Calculated properties

When CdTe (F-43m) is measured, the volume is 34.01 Å³/atom (diffraction). At the GGA-PBEsol level, zinc-blende CdTe [F-43m, No. 216] shows an average volume per atom of 33.9 A^3/atom.
Experiment gives CrP (Pnma) a volume of 12.47 Å³/atom (diffraction). According to GGA-PBEsol, MnP-type CrP has an average volume per atom of 11.7 A^3/atom.
According to GGA-PBEsol, Ti2VC3 [Immm] has an average volume per atom of 9.5 A^3/atom.
At the PET-OMat-S (machine-learned potential) level, Pt2GeSi [Pm] shows an average volume per atom of 16.1 A^3/atom.
According to rigid-ion Morse (force field), GeO12Si4Sn [C2, No. 5] has an average volume per atom of 14.1 A^3/atom.
In experiments on GaP (F-43m), the volume is 20.24 Å³/atom (diffraction). According to GGA-PBEsol, wurtzite GaP [P6_3mc, No. 186] has an average volume per atom of 20.6 A^3/atom.
As measured, SeZn (F-43m) has a volume of 22.55 Å³/atom (diffraction). At the PBEsol+D3(BJ) level, zinc-blende SeZn shows an average volume per atom of 22.4 A^3/atom.
According to GGA-PBE, ordered PbSe0.2Te0.8 [C2/m, No. 12] has an average volume per atom of 34.3 A^3/atom.